First-principles data

With r2SCAN meta-GGA, we obtain for Cu2ZnGeTe4 (I-4) (+0.8% isotropic strain within the (001) plane) a strain-induced change in total energy of 0.733 meV atom⁻¹ and an average of the two in-plane principal stresses (tension taken as positive) of 0.541 GPa. Calculations on zirconium monosilicide (ZrSi) (Fm-3m) with r2SCAN+rVV10 yield a K0 of 118 GPa. Calculations on TiAgPt2 (P4/mmm) with DFT (PBE) yield an E_form of -0.5 eV/atom. Calculations on YSc2InN4 (P2/m) with DFT (PBEsol) yield a lattice parameter along the a axis of 5.623 angstrom, a unit-cell parameter b of 3.275 angstrom, a c-axis length of 5.692 angstrom, a density ρ of 5.890 g/cm^3, a mean nearest-neighbour distance of 2.274 angstrom and a β (conventional cell) of 109.9 °. With DFT (PBE), we obtain for rock-salt lead telluride a density ρ of 7.845 g/cm^3, a mean nearest-neighbour distance of 3.285 angstrom, a lattice parameter along the a axis of 6.569 angstrom and an average distance from the Te site to its 6 nearest neighbors of 3.285 angstrom. As measured, it has a density of 8.16 g/cm³ (given as specific gravity) and a = 6.44 Å (NaCl type (B1)). With PBE+SOC, we obtain for TaMo2C3 (P-6m2) a calculated band gap of 0.0 eV. Calculations on strontium gallium tantalate (Sr2GaTaO6) (I4/m) (-2% [001] uniaxial strain) with PET-OMat-S (machine-learned potential) yield a V/N of 13 Å3/atom. When unstrained Sr2GaTaO6 (I4/m) is measured, the volume is 12.27 Å³/atom (298 K, diffraction). With DFT-LDA, we obtain for AgInCl4 (C2/m) (-1.5% isotropic strain within the (100) plane) a calculated band gap of 1.6 eV. Calculations on LiMgAs (P4/nmm) with DFT (PBEsol) yield a density ρ of 3.416 g/cm^3, a mean nearest-neighbour distance of 2.611 angstrom, a lattice parameter along the a axis of 3.926 angstrom, a c-axis length of 6.695 angstrom and an average distance from the As site to its 9 nearest neighbors of 2.714 angstrom. With rSCAN, we obtain for YVAs2 (P4/mmm) (+3% isotropic strain within the (001) plane) a DOS within ~0.4 eV of EF of 0.597 states/eV per atom and a largest local spin magnetic moment μ_spin of 2.210 Bohr magnetons. With DFT (PBE), we obtain for Si2GeSn (Pmma) (+1.6% uniaxial strain along [100], other dimensions held) a DOS within ~0.2 eV of EF of 0.082 states/eV per atom, a strain-induced change in total energy of 1.865 meV atom⁻¹ and a stress along the uniaxial loading direction (positive for tension) of 1.669 GPa. Calculations on Sc4GaN5 (R-3m) with PET-MAD-S 1.6 (machine-learned potential) yield a lowest zone-center optical phonon frequency (negative if imaginary) of 98.13 cm^-1. Calculations on a nanosheet of ZrSnSe4 (uniaxially strained by +1% along a shortest lattice vector, transverse dimensions unchanged) with PET-OMAD-S (machine-learned potential) yield a strain-induced change in total energy of 0.758 meV atom⁻¹ and a uniaxial stress (tension positive) of 0.574 N/m. Calculations on HfOsSi (P-62m) with r2SCAN meta-GGA (remark: doubtful: the average over energy may be far from the value at the Fermi level itself, and can even change the other way) yield a DOS within ~0.2 eV of EF of 0.406 states/eV per atom. Calculations on AuAlS2 (P63/mmc) with PBEsol+D3 yield an electron effective mass m* of 0.33 m_e. Calculations on Ga4SeS3 (Pm) with SevenNet-l3i5 (machine-learned potential) yield a V/N of 24 Å3/atom.